First-principles data

Formula & Symmetry & Case & Functional & Remark & Result & measured \\
\hline
orthorhombic lanthanum trialuminide & Cmcm & - & DFT-r2SCAN & - & volumetric mass density 4.03 g cm⁻³; cohesive energy of the solid 4.15 eV atom⁻¹; DOS(EF) 0.218 per eV per atom & LaAl3 (P63/mmc): density = 4.12 g/cm³ (X-ray density) \\
orthorhombic LiCr4GaC2 & Pmma & - & DFT-r2SCAN & - & formation energy per atom 0.01 eV atom⁻¹ & - \\
1T-molybdenum disulfide & - & - & r²SCAN+rVV10 & - & theoretical energy band gap 0.00 eV & - \\
monoclinic TiW2O6 & P21/c & - & r²SCAN+U & the magnetic order is undecided & maximum atomic magnetic moment μ_max 1.00 μ_B; magnetisation μ0M 0.46 T; abs((N_↑ − N_↓)/(N_↑ + N_↓)) at EF 100 %; magnetic energy difference ΔE = E_other − EFM (lowest-energy other order) 0.0 meV per magnetic atom & - \\
orthorhombic AgNiFeSnO5 & Pmn21 & - & r²SCAN+U & - & net magnetization 0.00 Bohr magnetons per atom & - \\
WN2 & Pn-3m & - & DFT-r2SCAN & - & volumetric mass density 8.83 g cm⁻³; cohesive energy of the solid 5.98 eV atom⁻¹ & WN2 (hexagonal): density = 7700 kg/m³ \\
tetragonal Zn4SiN4 & P42/nmc & - & DFT-r2SCAN & - & volume per atom 10.2 Å³/atom & - \\
Be2SbO3F & R3 & (0001) surface & r²SCAN+rVV10 & - & surface energy γ 0.51 J/m2 & - \\
orthorhombic Bi2MnSnS6 & Pmn21 & - & r²SCAN+rVV10 & - & formation energy per atom -0.58 eV atom⁻¹ & - \\
PNO4 & P21 & - & r²SCAN+rVV10 & - & volume per atom 13.1 Å³/atom & - \\
BiNiO2F & Cc & - & DFT-r2SCAN & - & net magnetization 0.00 Bohr magnetons per atom & - \\
tetragonal BaFe2As2 & I4/mmm & (107) surface & DFT-PBEsol & - & surface energy γ 1.03 J/m2 & - \\
Pt2Au2IrO5 & Pmn21 & no spin & DFT-r2SCAN & - & volume per atom 12.4 Å³/atom & - \\
hexagonal nickel oxide & P63/mmc & - & DFT-HSE06 & - & theoretical minimum vertical gap between the valence and conduction bands 4.49 eV; volumetric mass density 6.76 g cm⁻³; energy relative to competing phases 79 meV per atom & NiO (R-3m): band gap = 4.0 eV (powder, O K-edge x-ray emission and absorption); NiO (cubic, Fm-3m): density = 6.67 g/cm³ (298 K) \\
orthorhombic Hf2Si3Bi2 & Pmm2 & - & r²SCAN+rVV10 & - & net magnetization 0.00 Bohr magnetons per atom & - \\
trigonal Fe4RhPd & P3m1 & - & DFT-r2SCAN & - & volume per atom 13.1 Å³/atom & - \\
cubic CoNiPd2 & Fm-3m & - & PBEsol+DMFT at 600 K with a fixed double counting, paramagnetic & - & band gap of the paramagnetic state from DMFT 0.0 eV; largest DMFT instantaneous on-site magnetic moment (z component) 2.03 μ_B; largest dynamically screened local magnetic moment along a single axis in the paramagnetic phase (DMFT) 1.93 μ_B & - \\
monoclinic TlBaF5 & C2/c & - & r²SCAN+rVV10 & - & shear modulus of elasticity 30 GPa; E 80 GPa & - \\
orthorhombic NiTh3N2(101) surface & Cmcm & no spin & DFT-r2SCAN & - & E_vac − EF 2.59 eV & - \\
PdB3 & P-1 & - & DFT-r2SCAN & - & volumetric mass density 6.16 g cm⁻³; energy relative to competing phases 60 meV per atom; cohesive energy of the solid 5.71 eV atom⁻¹; DOS(EF) 0.11 per eV per atom & - \\
tetragonal CuFe2O2F4(101) surface & P42/mnm & - & r²SCAN+rVV10 & - & surface energy γ 1.02 J/m2 & - \\
hexagonal chromium arsenide & P63/mmc & - & DFT-r2SCAN & - & compression modulus 103 GPa & - \\
Rb2FeAl3 & P-1 & - & DFT-r2SCAN & - & maximum atomic magnetic moment μ_max 1.64 μ_B; magnetisation μ0M 0.00 T; abs((N_↑ − N_↓)/(N_↑ + N_↓)) at EF 0.00 %; magnetic energy difference ΔE = E_other − EFM (lowest-energy other order) -23 meV per magnetic atom & - \\
Ir3BSb & P21/m & - & r²SCAN+rVV10 & - & volumetric mass density 15.39 g cm⁻³; energy relative to competing phases 181 meV per atom; cohesive energy of the solid 6.44 eV atom⁻¹; DOS(EF) 0.41 per eV per atom & - \\